| Compound | Symmetry | Case | Method | Remark | Result | observed |
|---|---|---|---|---|---|---|
| Ti2Sn2S5Se3 | Pm | - | r2SCAN+D3(BJ) | - | V/N 22 Å3/atom | - |
| MnSiO4 | Cmmm | +0.5% biaxial strain in the (001) plane | GGA-PBE | - | d<sub>max</sub> from Mn to its first coordination shell 1.952 Å; ε<sub>zz</sub> (z normal to the (001) plane) -0.284 % | - |
| hexagonal Pd<sub>2</sub>Ge | P6<sub>3</sub>/mmc, #194 | - | MACE-MPA-0 (machine-learned potential) | - | V/N 15 Å3/atom | - |
| WMoO4 | - | sheet | DFT-LDA | - | calculated energy gap 1.2 eV | - |
| trigonal ordered ZnS<sub>0.625</sub>Se<sub>0.375</sub> | P3m1, #156 | ε<sub>biax</sub> = +1% in the (0001) plane | GGA-PBEsol | - | reciprocal of the direction-averaged inverse hole effective mass 0.393 mₑ; total energy per atom referenced to zero strain 1.596 meV per atom; mean in-plane stress σ<sub>∥</sub> (positive = tensile) 1.416 GPa | - |
| half-Heusler ScNiBi | - | - | r²SCAN | - | V/N 20 Å3/atom | - |
| hexagonal Ti<sub>4</sub>AlN<sub>3</sub> | P6<sub>3</sub>/mmc, #194 | ε<sub>biax</sub> = -1.6% in the (0001) plane | CHGNet 0.3.0 (machine-learned potential) | - | V/N 11 Å3/atom | unstrained Ti4AlN3 (P63/mmc): volume 11.33 Å³/atom (diffraction) |
| paraelectric lithium metatantalate | - | uniaxial strain ε = -1.5% along [1-100] | GGA-PBEsol | - | average transverse strain 0.358 % | - |
| orthorhombic ordered Mg<sub>0.5</sub>Zn<sub>0.5</sub>O | Pmc2<sub>1</sub>, #26 | uniaxial strain ε = +1.6% along [100] | DFT-LDA | - | electron effective mass 0.27 mₑ | - |
| monoclinic ZrS<sub>2</sub> (zirconium disulphide) | P2<sub>1</sub>/c, #14 | ε<sub>biax</sub> = +1.6% in the (010) plane | GGA-PBEsol | - | reciprocal of the direction-averaged inverse hole effective mass 0.542 mₑ; total energy per atom referenced to zero strain 2.448 meV per atom; mean in-plane stress σ<sub>∥</sub> (positive = tensile) 1.495 GPa | - |
| NaCl-type stannous telluride | - | at 6 gigapascals | r²SCAN | - | T<sub>m</sub> 1129 K | SnTe (Fm-3m) at ambient pressure: melting point 806 °C |
| monoclinic ordered SnS<sub>0.25</sub>Se<sub>1.75</sub> | Pm, #6 | - | rev-vdW-DF2 | - | V/N 27 Å3/atom | - |
| Sc2YAlO6 | R3 | - | MACE-MPA-0 (machine-learned potential) | without LO-TO splitting | maximum zone-center phonon frequency (no LO-TO splitting) 649 cm^-1 | - |
| alpha-cristobalite SiO2 | P41212 | - | PET-OMAD-S (machine-learned potential) | - | V/N 15 Å3/atom | volume 14.11 Å³/atom (10 K, diffraction) |
| trigonal ordered AlSe<sub>0.75</sub>S<sub>0.25</sub> | P3m1, #156 | same cell size and shape as Ga<sub>4</sub>Se<sub>3</sub>S | PBE+D3(BJ) | without LO-TO splitting | maximum zone-center phonon frequency (no LO-TO splitting) 466 cm^-1 | - |
| orthorhombic ordered NiGe<sub>0.5</sub>Si<sub>0.5</sub> | Pmn2<sub>1</sub>, #31 | - | GGA-PBE | - | cell parameter a 3.401 Å; unit cell dimension b 5.324 Å; unit cell dimension c 5.733 Å; ρ 6.979 g cm⁻³; mean nearest-neighbour distance 2.321 Å; shortest bond length from Ge to its first coordination sphere 2.363 Å | - |
| alpha-plumbous oxide | - | - | DFT-LDA | without LO-TO splitting | maximum zone-center phonon frequency (no LO-TO splitting) 418 cm^-1 | - |
| Sn3S4Se2 | C2/m | C2/m order with 39% unlike pairs | GGA-PBEsol | doubtful: the k-points may have missed a band edge, or a crossing of bands | calculated E<sub>g</sub>^dir 0.991 eV | - |
| monoclinic BeZnSTe | Cm, #8 | ε<sub>biax</sub> = +1.6% in the (001) plane | r²SCAN | - | electron effective mass 0.45 mₑ | - |
| tetragonal Hf<sub>4</sub>CN<sub>2</sub> | I-4m2, #119 | - | GGA-PBEsol | - | cell parameter a 4.514 Å; unit cell dimension c 9.105 Å; ρ 13.50 g cm⁻³; mean nearest-neighbour distance 2.220 Å; shortest bond length from N to its first coordination sphere 2.169 Å; d<sub>max</sub> from N to its first coordination shell 2.276 Å | - |
| orthorhombic SnSi<sub>2</sub>Ge<sub>3</sub> | Imm2, #44 | ε<sub>biax</sub> = -2.4% in the (001) plane | MACE-MPA-0 (machine-learned potential) | - | lowest zone-center optical phonon frequency (negative if imaginary) 73.83 cm^-1 | - |
| trigonal TiSiC<sub>2</sub> | P3m1, #156 | - | GGA-PBE | doubtful | electron effective mass 0.30 mₑ | - |
| rhombohedral Ge<sub>7</sub>S<sub>3</sub>Se<sub>4</sub> | R3m, #160 | 29% unlike-species pairs, R3m ordering | GGA-PBE | - | electron effective mass 0.27 mₑ | - |
| Hf2ZrGeO8 | Pmm2 | - | GGA-PBEsol | - | V/N 11 Å3/atom | - |
| ZrGeSiO6 | P2 | - | SCAN | - | electron effective mass 0.69 mₑ | - |
| GaGeTe (gallium germanium telluride) | - | two-dimensional crystal | DFT-LDA | - | electron affinity 4.1 eV | - |
| rhombohedral GaInAsSb | R3m, #160 | - | PET-OMAD-S (machine-learned potential) | - | C<sub>44</sub> 22.12 GPa; Hill-averaged Poisson ratio 0.293; empirical-model Hv 3.411 GPa; polycrystalline longitudinal elastic wave velocity v<sub>l</sub> 3.735 km s⁻¹; polycrystalline shear wave velocity 2.020 km s⁻¹; Debye temperature from elastic wave velocities 219.5 K | - |
| Ag | Im-3m | - | DFT-LDA | doubtful: it includes the strain energy of another functional's geometry | structural energy difference ΔE relative to the fcc phase 51.37 meV per atom | - |
| monoclinic HfZr<sub>2</sub>N<sub>3</sub> | P2/m, #10 | - | GGA-PBE | - | N(E) within ~0.4 eV of E<sub>F</sub> 0.323 states/eV per atom; VRH shear modulus G 148.6 GPa; Hill-averaged Young's modulus 372.8 GPa; Hill-averaged Poisson ratio 0.255; polycrystalline longitudinal elastic wave velocity v<sub>l</sub> 6.970 km s⁻¹; polycrystalline shear wave velocity 4.000 km s⁻¹ | - |
| monoclinic ScAlO<sub>3</sub> (scandium orthoaluminate) | Cc, #9 | - | r2SCAN+rVV10 | doubtful: it includes the strain energy of another functional's geometry | enthalpy of formation -3.5 eV/atom | - |
| monoclinic VNb<sub>2</sub>TaO<sub>8</sub> | P2/m, #10 | ε<sub>biax</sub> = -1% in the (100) plane | GGA-PBEsol | - | net spin moment 0.2 Bohr magnetons per atom | - |
| trigonal Ga<sub>5</sub>InAs<sub>6</sub> | P3m1, #156 | - | PET-OMat-S (machine-learned potential) | without LO-TO splitting | maximum zone-center phonon frequency (no LO-TO splitting) 258 cm^-1 | - |